Simulation summary

formula; space group; system; theory; remark; result; experimental value
Pd-Cu-Sn compound Pd2CuSn4; R-3m, rhombohedral; -; GGA-PBEsol; -; density of states within about 0.2 eV of the Fermi energy 0.366 states/eV per atom; -
TaMoRu3Ir3; P-6m2; -; GGA-PBEsol; -; mean atomic volume 14.2 Å^3/atom; -
RbNCO; R3m, rhombohedral; -; PBE0; -; mean atomic volume 23.5 Å^3/atom; -
Ba-Au-Pb compound Ba2Au3Pb; Pmm2, orthorhombic; same cell size and shape as Ba2Au3Ge; GGA-PBEsol; without LO-TO splitting; highest phonon wavenumber at q = 0 (without LO–TO splitting) 162 cm-1; -
Cs4Na2Li2TeSe3; Fmm2; -; r2SCAN meta-GGA; -; computed bandgap energy 2.78 eV; -
AuGeSb; P3m1, trigonal; -; r2SCAN meta-GGA; -; "cell length a 3.906 Å; unit-cell parameter c 4.972 Å; density 9.894 g/cm3; nearest-neighbor distance averaged over all atoms 2.699 Å; average distance between Sb and its 6 nearest neighbours 2.883 Å"; -
Rh2FeAl; P4/mmm; -; HSE06 hybrid DFT; -; mean atomic volume 13.3 Å^3/atom; -
Al2MgSeSTe2; P1, triclinic; -; HLE17; -; computed bandgap energy 2.69 eV; -
BaLaCu2Ge2; P-3m1; -; PET-OMat-S (machine-learned potential); -; bulk modulus B0 57 GPa; -
2H-copper aluminum oxide; P63/mmc, hexagonal; biaxially strained by +1.6% in the (10-10) plane; HSEsol; without LO-TO splitting; highest phonon wavenumber at q = 0 (without LO–TO splitting) 864 cm-1; unstrained CuAlO2 (delafossite, R-3m): highest zone-centre phonon = 767 cm⁻¹ (powder, Raman spectroscopy)
CaAg2GeS4; I222; +1.5% uniaxial strain along [100]; r2SCAN meta-GGA; -; computed lowest direct bandgap 0.929 eV; -
titanium ruthenium germanide TiRuGe; P63/mmc, hexagonal; -; GGA-PBEsol; -; "shear modulus (VRH average) 44.93 GPa; isotropic Young's modulus in the Voigt–Reuss–Hill (VRH) scheme 125.5 GPa; c11 325.6 GPa; c12 217.3 GPa; c13 112.9 GPa; c33 307.1 GPa"; -
cadmoselite (cadmium selenide); -; -; HISS; -; computed bandgap energy 1.97 eV; band gap = 1.73 eV (wurtzite)
In4B2N4AsP; Cm; on the lattice of Ga4B2N4AsP; HSE06 hybrid DFT; -; computed bandgap energy 1.09 eV; -
AgK5O2Te; P4/mmm, tetragonal; -; GGA-PBEsol; doubtful; CBM effective mass 0.55 m_e; -
TlBiS2; R-3m; at 1 GPa; GGA-PBEsol; without LO-TO splitting; highest phonon wavenumber at q = 0 (without LO–TO splitting) 240 cm-1; -
Hf4RhAg; P4/mmm; -; HSE06 hybrid DFT; -; density of states within about 0.2 eV of the Fermi energy 0.416 states/eV per atom; -
magnesium orthotitanate; C2/m, monoclinic; -; PET-OMAD-S (machine-learned potential); -; mean atomic volume 11.6 Å^3/atom; -
Y-Mg-Pd-Zn compound YMg5Pd3Zn3; Imm2, orthorhombic; -; GGA-PBEsol; -; ΔEf -0.41 eV per atom; -
CdScInO4; Imma; -; WC; doubtful: it includes the strain energy of another functional's geometry; E_mix (ref. CdIn2O4 and CdSc2O4, both Fd-3m) 26.43 meV/atom; -
titanium iron sulfide Ti2Fe3S4; Cm, monoclinic; -; optB86b-vdW+SOC; -; "density of states within about 0.4 eV of the Fermi energy 0.765 states/eV per atom; maximum atom-resolved spin moment 2.536 μB; maximum absolute local orbital moment 0.070 μB"; -
ScGaO3; C2/m; -; r2SCAN meta-GGA; -; ΔEf -2.68 eV per atom; -
Cu-In-Sn compound Cu10InSn; C2/m, monoclinic; biaxially strained by -0.8% in the (010) plane; PET-MAD-S 1.6 (machine-learned potential); -; frequency of the lowest Γ-point optical mode (negative values denote imaginary frequencies) 51.58 cm-1; -
Mn-Co-Ni compound MnCo2Ni2; C2/m, monoclinic; -; MEAM (force field); -; elastic-constant Debye temperature TD 433.5 K; -